Compound, Space group, Case, Theory, Result, experimental value
ZrPbTe3, "R3m, rhombohedral", -, rev-vdW-DF2, cell length a 4.096 Å; lattice parameter c 33.29 Å; D_calc 7.017 g/cm³; mean nearest-neighbour distance 2.949 Å, -
AuTe2I, "Pmma, orthorhombic", +1.5% uniaxial strain along [001], r2SCAN, cell length a 12.87 Å; cell length b 4.085 Å; lattice parameter c 4.878 Å; D_calc 7.500 g/cm³; mean nearest-neighbour distance 2.888 Å; min. Au–1NN distance 2.714 Å, "AuTe2I (Pmma): a = 12.579, b = 4.056, c = 4.741 Å (diffraction, on the paper's own axes)"
ZrFeCsF7, "Cmcm, orthorhombic", -, PBE+U, cell length a 6.636 Å; cell length b 11.54 Å; lattice parameter c 8.432 Å, -
ordered Mg0.6Zn0.4O, "R-3m, rhombohedral", -4.5% biaxial strain in the (0001) plane, PBE, cell length a 2.895 Å; lattice parameter c 37.97 Å; D_calc 5.129 g/cm³; mean nearest-neighbour distance 2.088 Å; min. O–1NN distance 2.068 Å; maximum distance from O to its first-shell neighbors 2.129 Å, -
Ge2Bi2Te5, "R3m, rhombohedral", -1% biaxial strain in the (0001) plane, rev-vdW-DF2, cell length a 4.245 Å; lattice parameter c 54.46 Å; D_calc 7.042 g/cm³; mean nearest-neighbour distance 2.980 Å; min. Ge–1NN distance 2.835 Å; maximum distance from Ge to its first-shell neighbors 2.844 Å, "unstrained Ge2Bi2Te5 (trigonal, P-3m1): density = 7.17 g/cm³ (293 K, from X-ray cell)"
HfMoN2, P-6m2, -, PBEsol, cell length a 2.929 Å; lattice parameter c 5.782 Å; D_calc 11.69 g/cm³; mean nearest-neighbour distance 2.189 Å, -
ordered Mg0.5Cd0.5Te, "R3m, rhombohedral", -, PBE, cell length a 4.636 Å; lattice parameter c 22.63 Å; D_calc 4.635 g/cm³; mean nearest-neighbour distance 2.827 Å, -
Fe2Co2PtNi, Amm2, +2% biaxial strain in the (001) plane, PBE, cell length a 2.945 Å; cell length b 5.765 Å; lattice parameter c 17.36 Å; D_calc 10.90 g/cm³; mean nearest-neighbour distance 2.463 Å; min. Pt–1NN distance 2.647 Å, -
SnTiBa2O6, "Pmm2, orthorhombic", -, PBE, cell length a 4.110 Å; cell length b 8.165 Å; lattice parameter c 4.195 Å; D_calc 6.336 g/cm³; mean nearest-neighbour distance 2.155 Å; min. Sn–1NN distance 2.055 Å, -
ScTiBe2Si2, "P-3m1, trigonal", at 4 GPa, PBEsol, cell length a 3.751 Å; lattice parameter c 6.325 Å; D_calc 3.599 g/cm³; mean nearest-neighbour distance 2.331 Å, -
WMo2CrN4, P-3m1, -, PBE, cell length a 2.838 Å; lattice parameter c 11.13 Å; D_calc 10.34 g/cm³; mean nearest-neighbour distance 2.134 Å, -
La2Ir2Ga3Sb3, Cm, +2% biaxial strain in the (001) plane, PBE, cell length a 11.87 Å; cell length b 4.737 Å; lattice parameter c 9.259 Å; D_calc 8.645 g/cm³; mean nearest-neighbour distance 2.673 Å; min. Ir–1NN distance 2.448 Å, -
Sc2O3, R3m, -1% uniaxial strain along [1-100], PBEsol, cell length a 3.366 Å; lattice parameter c 18.26 Å; D_calc 3.803 g/cm³; mean nearest-neighbour distance 2.037 Å; min. Sc–1NN distance 1.960 Å; maximum distance from Sc to its first-shell neighbors 2.249 Å, "unstrained Sc2O3 (body-centred cubic, Ia-3): density = 3.864 g/cm³"
ordered AlP0.4As0.6, "R3m, rhombohedral", +0.5% biaxial strain in the (0001) plane, PBE, cell length a 4.007 Å; lattice parameter c 48.73 Å; D_calc 3.099 g/cm³; mean nearest-neighbour distance 2.427 Å; min. As–1NN distance 2.464 Å; maximum distance from As to its first-shell neighbors 2.480 Å, -
Ga2Al2Sb3As, R3m, -, PBE, cell length a 4.335 Å; lattice parameter c 42.01 Å; D_calc 4.617 g/cm³; mean nearest-neighbour distance 2.615 Å; min. Ga–1NN distance 2.500 Å; maximum distance from Ga to its first-shell neighbors 2.680 Å, -
ZnCd3S3Se, "R3m, rhombohedral", -, PBEsol, cell length a 8.143 Å; lattice parameter c 10.03 Å; D_calc 4.995 g/cm³; mean nearest-neighbour distance 2.422 Å, -